Simulation summary

When Al substituting for Ge (site 2 of 2) in HfZrGe2O8 (I-4) (1 in 4) is calculated with DFT (PBE), the total spin magnetic moment of the cell is 1 μB and the largest local spin magnetic moment μ_spin is 0.106 μB.
We ran EAM (force field) on Ti (Fm-3m) and found that its average volume per atom is 17.8 Å³ per atom. When Ti (P63/mmc) is measured, the volume is 17.66 Å³/atom (diffraction).
When the (010) surface of Ba3P4 (Fdd2) (4.6 Å film) is calculated with PBE+D4 (remark: doubtful: it includes the strain energy of another functional's geometry), the surface energy per unit area is 0.56 J/m2.
We ran DFT (PBEsol) on the (001) surface of rock-salt LaSb (Fm-3m) (13.1 Å film) and found that its calculated band gap is 0.00 eV. Experimentally, bulk LaSb (NaCl type, Fm-3m) has a band gap of 0 eV (a metal, no gap).
We ran HSE06@PBE on Al3GaTeSeS2 (P1) and found that its calculated band gap is 2.33 eV.
When Re3MoSb2S4 (Pm) is calculated with MACE-MPA-0 (machine-learned potential), the formation energy per atom is -0.26 eV/atom.
We ran DFT (PBEsol) on Nb6AlSiC4 (P-6m2) and found that its unit-cell edge length a is 3.106 Å and its unit-cell edge length c is 18.62 Å.
We ran vdW-DF2 on chalcopyrite CuGaSe2(110) (7.9 Å film) and found that its calculated band gap is 1.21 eV. In the lab, bulk CuGaSe2 (chalcopyrite, I-42d) shows a band gap of 1.7 eV (direct).
When MoGe(001) (P213) (9.9 Å film) is calculated with DFT (PBEsol), the surface energy per unit area is 2.01 J/m2.
When BaTe3 (P-421m) is calculated with PBE+D3 (remark: doubtful: it includes the strain energy of another functional's geometry), the formation energy per atom is -0.88 eV/atom.
When a neutral Te vacancy in InTe (P63/mmc) (32-atom cell, Te-rich) is calculated with PBE+D3(BJ) (remark: doubtful), the E_f is 2.12 eV.
When 2H-CdI2 is calculated with DFT (PBE), the average electron effective mass is 0.45 mₑ.
When TaMoN2(10-10) (P-3m1) (7.5 Å film) is calculated with DFT (PBE) (remark: doubtful: it includes the strain energy of another functional's geometry), the surface energy per unit area is 2.07 J/m2.
We ran DFT (PBEsol) on a neutral Ag-on-Se antisite defect (next to 3 Cr and 1 In) in AgInCr4Se8 (F-43m) (28-atom cell) and found that its mean radial shift ⟨Δr⟩ of the defect's first neighbours (negative if inward) is 0.097 Å and its maximum host-atom displacement is 0.174 Å.
We ran DFT (PBEsol) on Ti2N2O (Cmc21) and found that its average electron effective mass is 0.91 mₑ.
When O replacing F (4-fold site) in MgCdF4 (Cmmm) (under +1.5% of biaxial strain in the (010) plane ({110} on the underlying tetragonal axes), 12.5% O) is calculated with revPBE+D3(BJ), the calculated max. energy gap near E_F is 2.168 eV and the calculated HOMO-LUMO gap is 1.099 eV.